First-principles data

We ran r2SCAN0 on Te substituting for Bi (site 1 of 2) in NaScBi2O6 in R3 (25% Te) (remark: doubtful) and found that its calculated widest gap in the density of states around E_F is 2.036 eV, its calculated energy separation between the highest filled and lowest empty states is 1.712 eV, its total magnetic moment per cell is 1 μB and its largest single-site spin moment (m_max) is 0.161 μB.
We ran SOGGA on Y₅Ni₂Te in Fmmm, no. 69 and found that its D(E) averaged from about 0.4 eV below to about 0.4 eV above E_F is 1.007 states/eV per atom.
When the SrAu₆Ge (101̄0) surface in R3̄m, no. 166 (9.9-Å-thick slab) is calculated with WC (remark: doubtful: it includes the strain energy of another functional's geometry), the γ_surf is 0.66 J/m^2.
When a neutral La vacancy (10-fold site) in La5Pd5Zn2 in C2/m (36-atom cell) is calculated with HSEsol, the D(E) averaged from about 0.4 eV below to about 0.4 eV above E_F is 0.561 states/eV per atom.
When the (010) surface of NbPtSi in Pnma (7.6 Å film) is calculated with r²SCAN, the WF is 4.59 eV.
We ran GGA-PBEsol on the YGa₃ (111) surface in Pm3̄m, no. 221 (9.7-Å-thick slab) and found that its γ_surf is 1.08 J/m^2.
We ran MACE-MPA-0 (machine-learned potential) on Fe_{Rh} (next to 12 Ir) in Ir₇Rh₃ in P1̄, no. 2 (1-in-9 replacement) and found that its substitution energy is -0.11 eV.
When HgZn₇S₈ in P3m1, no. 156 is calculated with r²SCAN, the a is 3.844 angstrom and the cell length c is 25.35 angstrom.
When InGaAl₃Sb₅ in Imm2, no. 44 is calculated with HSE, the average volume per atom is 30.3 Å³ per atom.
When the (100) surface of ZrMoGe in Pnma (7.0 Å film) is calculated with HSE, the calculated band-gap energy is 0.00 eV.
We ran r²SCAN on the Rb₂LiAlH₆ (110) surface in Fm3̄m, no. 225 (5.6-Å-thick slab) and found that its CBM depth below vacuum is 1.46 eV.
We ran r²SCAN on Pt_{Y} (site 2 of 4) in Ba₃Y₄O₉ in R3, no. 146 (1-in-8 replacement) and found that its calculated widest gap in the density of states around E_F is 2.806 eV and its calculated energy separation between the highest filled and lowest empty states is 0.347 eV. When undoped Ba3Y4O9 (R3) is measured, the band gap is 5.59 eV (powder, diffuse reflectance).
We ran r²SCAN on In_{Pd} (next to 4 Ag and 8 Pd) in Pd₄Ag in C2/m, no. 12 (1-in-28 replacement) and found that its substitution energy is -1.87 eV.
We ran HSE on O_{N} (site 5 of 6) in HfNb₃Mo₂N₆ in P3m1, no. 156 (4.17% O-doped) and found that its D(E) averaged from about 0.4 eV below to about 0.4 eV above E_F is 0.300 states/eV per atom.
We ran r2SCAN+rVV10 on Fe_{Pb} in α-PbO₂ in Pbcn, no. 60 (1-in-8 replacement) and found that its total magnetic moment per cell is 3.969 μB and its largest single-site spin moment (m_max) is 3.185 μB.
We ran WC on Y₃Ga₂Ge₂ in C2/m, no. 12 and found that its D(E) averaged from about 0.4 eV below to about 0.4 eV above E_F is 0.544 states/eV per atom.
When BaGa₂B₂O₇ in R32, no. 155 is calculated with r²SCAN, the formation enthalpy is -2.54 eV/atom.
When the B₂PSb (112̄0) surface in R3m, no. 160 (8.6-Å-thick slab) is calculated with TM (remark: doubtful: it includes the strain energy of another functional's geometry), the γ_surf is 1.21 J/m^2.
When Cd substituting for In in Zr5In in P-62m (1 in 6) is calculated with r²SCAN, the a is 5.543 angstrom, the cell length c is 5.186 angstrom, the average distance from the dopant site to its 12 nearest neighbors is 3.176 angstrom and the relative change in mean atomic volume is -0.106 %.
We ran GGA-PBEsol on Zn_{C} (2-fold site) in Mg₂C₃ in Pnnm, no. 58 (1-in-24 replacement) (remark: doubtful: the moment doesn't fit the electron count, so bands are partly filled on this k-mesh) and found that its total magnetic moment per cell is 1.766 μB and its largest single-site spin moment (m_max) is 0.210 μB.
We ran PET-OMat-S+D3(BJ) (machine-learned potential) on AsTeS₂ in P1, no. 1 (remark: doubtful: it relaxed to a cell whose proportions differ from the given one's by over 8%) and found that its G_H is 11.86 GPa, its Young's modulus (Voigt–Reuss–Hill average) is 27.25 GPa and its ν_H is 0.148.
We ran HSE06+D3(BJ) on In₇GaSe₈ in Cm, no. 8 (remark: doubtful: it includes the strain energy of another functional's geometry) and found that its formation enthalpy is -0.59 eV/atom.
When LiTl₄F₅ in I4/m, no. 87 is calculated with HSE, the calculated widest gap in the density of states around E_F is 3.128 eV and the calculated energy separation between the highest filled and lowest empty states is 3.128 eV.
When the C1b NiMnSb (110) surface (4.1-Å-thick slab) is calculated with DFT-LDA, the total magnetic moment per atom is 1.33 Bohr magnetons per atom.
When the SrCuGe (110) surface in I4₁md, no. 109 (12.1-Å-thick slab) is calculated with HSE (remark: doubtful: it includes the strain energy of another functional's geometry), the γ_surf is 0.83 J/m^2.
When HfZr2MoC4 in P-1 is calculated with TM, the D(E) averaged from about 0.4 eV below to about 0.4 eV above E_F is 0.332 states/eV per atom.
When Zn substituting for B in AgBO2 in C2/m (1 in 8) is calculated with BLYP (remark: doubtful: it includes the strain energy of another functional's geometry), the substitution energy is 4.63 eV.
We ran GGA-PBEsol on Sn₄As₃S in Cmmm, no. 65 and found that its D(E) averaged from about 0.4 eV below to about 0.4 eV above E_F is 0.421 states/eV per atom.
When the AgZnPO₄ (100) surface in I4̄, no. 82 (10.2-Å-thick slab) is calculated with SCAN+rVV10, the valence band maximum below the vacuum level is 7.16 eV.
When Ti₂Ru₄Ni₂AlSi₃ in I4mm, no. 107 is calculated with r²SCAN (remark: doubtful: the cell and its end members may not have kept one structure), the E_mix (ref. TiRu₂NiAl₂ and TiRu₂NiSi₂, both P4mm) is -25.55 meV/atom.
We ran r²SCAN on the (110) surface of MgRuNiGa in F-43m (10.5 Å film) (remark: doubtful) and found that its D(E) averaged from about 0.2 eV below to about 0.2 eV above E_F is 0.608 states/eV per atom.
When Al substituting for Pb (site 2 of 4) in Pb4SnSe4Te in Cm (1 in 12) is calculated with rMS-RPBEl (remark: doubtful: it includes the strain energy of another functional's geometry), the substitution energy is 0.51 eV.